Within r2SCAN meta-GGA, Cu2ZnCl4 (I-42m) is found to have a reciprocal of the direction-averaged inverse hole effective mass of 1.970 m0.
Within SevenNet-l3i5 (machine-learned potential), tetragonal Cu2ZnGeSe4 (I-4) is found to have an elastic constant C44 of 28.23 GPa, a Poisson's ratio νH in the Hill approximation of 0.342, a vL (polycrystal) of 4.027 km s⁻¹, a transverse elastic wave velocity in the polycrystal of 1.974 km s⁻¹ and a θD from the mean sound velocity of 233.7 K. Measurements on Cu2ZnGeSe4 (I-42m) find a Debye temperature of 260 K (polycrystal, from elastic constants, from ultrasonic pulse-echo speeds of sound).
orthorhombic La4CuAu2Ge (Pmm2) was studied in optB88-vdW (remark: doubtful: it includes the strain energy of another functional's geometry), where its ΔEf equals -0.6 eV/atom.
Within PET-OMat-S (machine-learned potential), tetragonal Ru3Mo3N4 (P4mm) is found to have a wavenumber of the lowest-lying optical phonon at the Brillouin zone centre (negative if imaginary) of -100.4 1/cm.
Within r²SCAN+D3(BJ)-ATM, monoclinic Na2PdO3 (C2/m) is found to have a ΔEf of -1.3 eV/atom.
Within DFT (PBEsol), RbCaSbI6 (P312) is found to have a B0 of 8 GPa.
Within DFT (PBEsol), hexagonal CrSnO2 (P63/mmc) (under biaxial strain of +1.5% in the (11-20) plane, other dimensions fixed) is found to have a maximum spin magnetic moment on a single atom of 2.564 Bohr magnetons, a strain-induced change in total energy of 6.059 meV atom⁻¹ and an average of the two in-plane principal stresses (tension taken as positive) of 4.793 GPa.
Within rVV10, tetragonal Cu2InAlTe4 (I-4) (remark: doubtful: it includes the strain energy of another functional's geometry) is found to have a ΔEf of -0.3 eV/atom.
orthorhombic CdBe3S3Se (Pmm2) (uniaxial strain ε = +1.5% along [100]) was studied in TM, where its strain-induced change in total energy equals 1.317 meV atom⁻¹ and its uniaxial stress (tension positive) equals 1.719 GPa.
monoclinic RbNaZnO2 (C2/m) was studied in DFT (PBEsol) (remark: doubtful), where its reciprocal of the direction-averaged inverse hole effective mass equals 1.073 m0.
rhombohedral Li2RuCl6 (R-3) was studied in r²SCAN+D3(BJ) (remark: doubtful: the run may have ended in a false, metastable or unconverged electronic or spin state; without LO-TO splitting), where its highest-frequency Γ mode without LO–TO splitting equals 353 1/cm.
monoclinic PbZn3TeSe3 (Pm) was studied in DFT (PBEsol), where its ΔEf equals -0.5 eV/atom.
monoclinic KRbMgZn2Se4 (Cm) was studied in DFT (PBEsol) (remark: doubtful), where its reciprocal of the direction-averaged inverse hole effective mass equals 1.012 m0.
Within WC, CdPtH6 (R-3) is found to have an elastic constant C33 of 91.26 GPa, an elastic constant C44 of 9.31 GPa, a Poisson's ratio νH in the Hill approximation of 0.346, a vL (polycrystal) of 2.723 km s⁻¹, a transverse elastic wave velocity in the polycrystal of 1.322 km s⁻¹ and a θD from the mean sound velocity of 214.5 K.
monoclinic Be2ZnCdTe4 (Pc) was studied in r2SCAN meta-GGA, where its V/N equals 27 A^3/atom.
CaPdAgGa (R3m) was studied in r2SCAN meta-GGA, where its computed E_gap equals 0.0 eV.
Within PBEsol+DMFT, hexagonal V4InC2As (P-6m2) is found to have a largest local d moment surviving at long times in the paramagnet of 0.190 Bohr magnetons, a max. instantaneous d moment of 1.814 Bohr magnetons and a ratio of the quasiparticle effective mass to the band mass of 1.226.
Within vdW-DF-cx, tetragonal Ti2W2C3 (I4/mmm) is found to have a DOS near EF (about ±0.2 eV) of 0.510 states/eV per atom.
Within r²SCAN+D3(BJ), orthorhombic PtNO2F6 (Cmmm) (under 1 GPa) is found to have a net magnetization of 0.1 Bohr magnetons per atom.
tetragonal GaAlP2 (P-4m2) (biaxially strained by -1.6% in the (110) plane) was studied in DFT (PBEsol), where its wavenumber of the lowest-lying optical phonon at the Brillouin zone centre (negative if imaginary) equals 89.35 1/cm, its average κL at 300 K equals 39.71 W m⁻¹ K⁻¹, its lattice contribution to the thermal conductivity normal to the c axis at 300 K equals 44.73 W m⁻¹ K⁻¹, its phonon thermal conductivity along the c-axis at 300 K equals 29.69 W m⁻¹ K⁻¹ and its mean κ_lat of the monoisotopic crystal at T = 300 K equals 40.77 W m⁻¹ K⁻¹.
orthorhombic VWIrNi (Pmmm) was studied in HSE06 hybrid DFT (remark: without LO-TO splitting), where its highest-frequency Γ mode without LO–TO splitting equals 277 1/cm.
Within DFT (PBEsol), LuSi2TaO8 (I-4) (remark: doubtful) is found to have an electron effective mass m* of 4.17 m0.
Within SCAN+rVV10, monoclinic Y4HfZrN6 (C2/m) is found to have a ΔEf of -2.1 eV/atom.
metacinnabar (HgS) (uniaxial strain ε = +0.5% along [001]) was studied in PBEsol+D3 (remark: doubtful: the differences between the cells may be largely numerical noise or rounding), where its wavenumber of the lowest-lying optical phonon at the Brillouin zone centre (negative if imaginary) equals 214.6 1/cm.